{"formula": "W2Ti2C3", "sg": "No. 12", "xc": "r2SCAN meta-GGA", "calculated band-gap energy [eV]": 0.00}
{"formula": "GaBiTeO6", "sg": "No. 163", "xc": "r2SCAN meta-GGA", "total magnetic moment per atom [μB/atom]": 0.00}
{"formula": "TiGa4O8", "sg": "No. 12", "xc": "r2SCAN meta-GGA", "ΔE_f [eV/atom]": -2.37}
{"formula": "6H-Ta2Ba4O9", "sg": "No. 176", "xc": "HSE06 hybrid DFT", "calculated band-gap energy [eV]": 5.64}
{"formula": "PtPbSe", "sg": "No. 198", "xc": "HSE06 hybrid DFT", "N_v*K* for holes (HSE06)": 7.0, "m_h* in the lightest direction (HSE06) [m₀]": 0.27, "HSE06 hole effective mass along the heaviest direction [m₀]": 0.27, "minimum same-k energy spacing between the topmost valence band and the next near the valence band maximum in HSE06 [eV]": 0.35, "assured hole complexity factor calculated with the HSE06 hybrid functional": 7.0, "assured HSE06 hole DOS effective mass [m₀]": 0.99}
{"formula": "MgSr3Ge2O8", "sg": "No. 15", "xc": "r2SCAN meta-GGA", "total magnetic moment per atom [μB/atom]": 0.00}
{"formula": "Al5Fe9La6", "sg": "No. 140", "xc": "r2SCAN meta-GGA", "ΔE_f [eV/atom]": -0.20}
{"formula": "SnNi3", "sg": "No. 59", "xc": "r2SCAN meta-GGA", "calculated band-gap energy [eV]": 0.00, "experiment": "SnNi3 (P63/mmc): band gap 0 eV (a metal, no gap)"}
{"formula": "TlAs3O8", "sg": "No. 147", "xc": "HSE06 hybrid DFT", "ΔE_f [eV/atom]": -1.14}
{"formula": "Au2ZnF8", "sg": "No. 14", "xc": "r2SCAN+rVV10", "V/N [Å³ per atom]": 13.4, "experiment": "volume 14.07 Å³/atom (diffraction)"}
{"formula": "Gd2Si2O7", "sg": "P21/c", "xc": "r2SCAN meta-GGA", "bulk modulus [GPa]": 113}
{"formula": "Zr6ON2", "sg": "No. 58", "case": "(001) surface", "xc": "r2SCAN meta-GGA", "workfunction [eV]": 3.04}
{"formula": "Hf5Ge4", "sg": "No. 62", "case": "(010) surface", "xc": "RPBE", "remark": "on (010), next to Hf", "E_a(CH4(g) dissociative adsorption, RPBE) [eV]": 1.148, "CH4 dissociation TS energy (RPBE) [eV]": 1.15, "final-state energy E_FS for CH4 dissociation (adjacent fragments, RPBE) [eV]": -0.03}
{"formula": "NiPrB4", "sg": "No. 139", "xc": "r2SCAN meta-GGA", "V/N [Å³ per atom]": 10.7}
{"formula": "ThSiO4", "sg": "No. 141", "xc": "r2SCAN (on a learned potential's structures, which DFT didn't relax again where its forces were small, with any size correction from that potential's own relaxations)", "lowest energy barrier for long-range migration of interstitial Cu [eV]": 0.103}
{"formula": "AuSO4", "sg": "No. 61", "xc": "HSE06 hybrid DFT", "calculated band-gap energy [eV]": 3.12}